Calculations on MgCdSSe in Pmm2, #25 with DFT-PBE yield a formation energy of -0.97 eV/atom.

Calculations on rhombohedral bismuth ferrite in R3c, #161 (-1.2% biaxial strain in the (0001) plane) with DFT-PBEsol yield a volume of 11.9 Å³/atom. In experiments on unstrained BiFeO3 (R3c), the volume is 12.36 Å³/atom (296 K, diffraction).

Calculations on AgCuCr2Se4 in Cm, #8 with DFT (LDA) yield a formation energy of -0.20 eV/atom.

With rev-vdW-DF2, we obtain for an atomically thin sheet of CdPb3O4 an electron affinity of 2.83 eV.

With PET-OMat-S (machine-learned potential), we obtain for In5N2P3 in Cm (-3% biaxial strain in the (11-20) plane) an energy relative to the unstrained cell of 17.55 meV/atom and a mean in-plane stress, positive in tension of -4.334 GPa.

Calculations on baddeleyite (zirconia) (-1.5% biaxial strain in the (001) plane) with vdW-DF-cx (remark: doubtful) yield a hole mass (harmonic mean over directions) of 2.916 m_e.

With DFT-PBEsol, we obtain for MnFe2Ni9 in Cmmm, #65 (+0.8% biaxial strain in the (001) plane) a volume of 10.8 Å³/atom.

Calculations on Ni4TiSiO8 in F-43m, #216 (+1.6% uniaxial strain along [001]) with rigid-ion Morse (force field) yield a volume of 10.1 Å³/atom.

With vdW-DF-cx, we obtain for GaB3N2P2 in P-6m2, #187 a hole mass (harmonic mean over directions) of 0.210 m_e.

Calculations on AgCu2Au in P3m1, #156 (+2.4% biaxial strain in the (10-10) plane, other dimensions held) with DFT (LDA) yield a density of states within about 0.2 eV of the Fermi level of 0.286 states/eV per atom and a mean Fermi velocity of 11.60 10⁵ m/s.

With DFT-PBE, we obtain for Co2Ge (dicobalt germanide) in Pnma, #62 (-1.5% uniaxial strain along [100]) a lattice constant a of 4.962 Å, a lattice constant b of 3.850 Å, a lattice constant c of 7.242 Å, a density of 9.146 g/cm³, a mean distance to the nearest neighbour of 2.376 Å and a shortest distance from Co to its first shell of neighbours of 2.358 Å. Experimentally, Co2Ge (orthorhombic Co2Si-type, Pnma) has a = 5.02, b = 3.82, c = 7.26 Å (XRD, on the paper's own axes). Experimentally, unstrained Co2Ge (hexagonal, P63/mmc) has a density of 8.91 g/cm³ (theoretical).

Calculations on cubic BaTiO3 in Pm-3m with r2SCAN0 yield a computed smallest direct gap of 4.274 eV. Experimentally, it has a band gap of 3.41 eV (thermal gap from high-temperature equilibrium conductivity (above 600 C), conductivity minimum vs PO2).